Computed values

When Al3NPAs (space group P3m1) (+1% biaxial strain in the (11-20) plane, other dimensions held) is calculated with HSE12, the computed bandgap is 0.4 eV.

When NbB2 (space group Pmmn, #59) is calculated with HSE06, the cell volume per atom is 10 A^3/atom.

When AlNiCo2 (space group P4/mmm, #123) (-3% uniaxial deformation along [110]) is calculated with r2SCAN, the strain averaged over the two transverse directions is 0.651 %.

When SiAs (space group I4mm, #107) is calculated with PBEsol, the electron-phonon resistivity at 300 K is 5 μΩ-cm.

We ran PET-OMAD-S (machine-learned potential) on WV2Ru5 (space group Fmm2) and found that its modulus of rigidity (Hill average) is 99.69 GPa, its Young's modulus (Voigt–Reuss–Hill average) is 267.1 GPa, its Voigt-Reuss-Hill Poisson ratio ν_VRH is 0.340, its longitudinal wave speed c_L in a polycrystal is 5.831 km s⁻¹, its polycrystalline shear wave velocity is 2.873 km s⁻¹ and its Debye temperature from elastic wave velocities is 402.4 K.

When MgCs2H4 (space group I4/mmm, #139) is calculated with r2SCAN, the cell volume per atom is 20 A^3/atom. In the lab, MgCs2H4 (Pnma) shows a volume of 23.59 Å³/atom (diffraction).

We ran r2SCAN+SOC on Al3CuTa4 (space group P3m1, #156) and found that its heat of formation is 0.0 eV per atom.

We ran PBEsol on Al3Ga2InAs4Sb2 (space group Cm, #8) and found that its longitudinal wave speed c_L in a polycrystal is 4.674 km s⁻¹, its polycrystalline shear wave velocity is 2.615 km s⁻¹ and its Debye temperature from elastic wave velocities is 294.2 K.

When In4BP4Sb (space group R3m, #160) (external pressure of 3 GPa) is calculated with HSE06 (remark: doubtful), the density of states within about 0.2 eV of the Fermi energy is 0.059 states/eV per atom.

When La2CdCu (space group Pm) (on the lattice of La2AuCu) is calculated with PBEsol, the density of states within about 0.2 eV of the Fermi energy is 1.050 states/eV per atom, the mean magnitude of the group velocity on the Fermi surface is 2.474 10⁵ m/s, the Drude plasma energy ħω_p averaged over directions is 3.398 eV and the ρ × λ (directional average) is 15.10 10⁻¹⁶ Ω m².

We ran PBEsol on LiRbH2Cl4 (space group I422, #97) and found that its frequency of the lowest Γ-point optical mode (negative values denote imaginary frequencies) is -183.8 cm⁻¹, its ⟨ε_∞⟩ is 2.742, its orientationally averaged refractive index in the long-wavelength limit is 1.656 and its double refraction (n_e − n_o) is -0.151.

We ran r2SCAN on Ga3AlZn2O8 (space group R-3m, #166) and found that its cell volume per atom is 10 A^3/atom.